{"formula": "monoclinic As6B4GaIn", "sg": "#8", "xc": "PBE0", "calculated band gap [eV]": 1.60}
{"formula": "triclinic Hf4S2Se10TiZr", "sg": "#1", "xc": "HSE06+D3(BJ)", "calculated smallest direct gap [eV]": 1.028}
{"formula": "orthorhombic SSb3Y4", "sg": "#25", "case": "(100) biaxial strain, ε = +1.5%", "xc": "r2SCAN", "volume [Å³/atom]": 29.2}
{"formula": "trigonal CCdMoNb", "sg": "#164", "xc": "HSEsol", "calculated band gap [eV]": 0.00}
{"formula": "trigonal Al4AsGa2P5", "sg": "#156", "xc": "HSE06", "formation energy [eV/atom]": -0.64}
{"formula": "rhombohedral CsO3Ru", "sg": "#166", "xc": "PBEsol", "volume [Å³/atom]": 16.7}
{"formula": "MnCd2Bi3S6", "sg": "C2/m", "xc": "HSE06", "remark": "not the ground state", "formation energy [eV/atom]": -0.30}
{"formula": "tetragonal FeRh8", "sg": "#139", "xc": "r2SCAN-L", "magnetic moment [μB/atom]": 0.20}
{"formula": "tetragonal Ag12In3Ni", "sg": "#123", "case": "uniaxial strain ε = -2.4% along [001]", "xc": "r2SCAN", "lattice constant a [Å]": 4.225, "lattice constant c [Å]": 15.81, "density [g/cm³]": 9.988, "mean distance to the nearest neighbour [Å]": 2.864, "shortest distance from Ni to its first shell of neighbours [Å]": 2.752, "longest distance from Ni to its first shell of neighbours [Å]": 2.988}
{"formula": "hexagonal Gd2O3", "sg": "P-3m1", "case": "+1% biaxial strain in the (10-10) plane", "xc": "PBEsol", "magnetic moment [μB/atom]": 2.80}
{"formula": "chalcopyrite cadmium tin arsenide", "case": "(110) biaxial strain, ε = -0.75%", "xc": "mTASK", "onset of strong absorption (10 per μm) [eV]": 1.877, "reflectance at 589 nm [%]": 35.24, "refractive index at 589 nm": 3.743, "extinction coefficient at 589 nm": 0.790, "refractive index at 193 nm": 1.766, "extinction coefficient at 193 nm": 2.256, "measured": "unstrained CdSnAs2 (I-42d): refractive index 3.7 (experimental value quoted from a compilation)"}
{"formula": "orthorhombic CdPb3SSe3", "sg": "#44", "xc": "M06-SX", "calculated smallest direct gap [eV]": 1.719}
{"formula": "trigonal Al2LaLuO6", "sg": "#164", "xc": "PBEsol", "formation energy [eV/atom]": -3.23}
{"formula": "orthorhombic ClCsO2", "sg": "#63", "case": "+3% biaxial strain parallel to (100), zero out-of-plane strain", "xc": "HSE06", "calculated smallest direct gap [eV]": 4.420, "hole mass (harmonic mean over directions) [m_e]": 2.509, "energy relative to the unstrained cell [meV/atom]": 2.443, "mean in-plane stress, positive in tension [GPa]": 0.711}
{"formula": "AgBC4PN3", "sg": "R3m", "case": "+2.4% uniaxial strain along [11-20]", "xc": "HSE06", "remark": "doubtful", "hole mass (harmonic mean over directions) [m_e]": 2.645}
{"formula": "monoclinic C20H18", "sg": "#5", "case": "+3.6% biaxial strain parallel to (001), zero out-of-plane strain", "xc": "rVV10", "calculated smallest direct gap [eV]": 3.060}
{"formula": "monoclinic MnNi2", "sg": "#12", "case": "uniaxial strain ε = +0.75% along [010]", "xc": "PBEsol", "volume [Å³/atom]": 10.8}
{"formula": "triclinic C4H4Cl2", "sg": "#2", "case": "P = 3 GPa", "xc": "rSCAN", "hole mass (harmonic mean over directions) [m_e]": 2.825}
{"formula": "Fr3RbK2Bi2", "sg": "P3m1", "case": "on the lattice of Cs3RbK2Bi2", "xc": "HSE06", "calculated band gap [eV]": 0.19}
{"formula": "monoclinic C5H10N2Te2", "sg": "#15", "xc": "LDA", "hole mass (harmonic mean over directions) [m_e]": 1.011}
{"formula": "GeSi2", "sg": "P-3m1", "case": "-1.2% biaxial strain in the (0001) plane", "xc": "PBEsol", "volume [Å³/atom]": 20.6}
{"formula": "tetragonal Ag12BiPbSn2", "sg": "#139", "xc": "MACE-MPA-0 (machine-learned potential)", "remark": "without LO-TO splitting", "highest zone-center phonon [cm-1]": 119}
{"formula": "cubic TeTi7", "sg": "#225", "xc": "HSE06", "calculated band gap [eV]": 0.00}
{"formula": "In4CuO7", "sg": "C2/m", "case": "at 16 GPa", "xc": "HSE06", "volume [Å³/atom]": 10.9}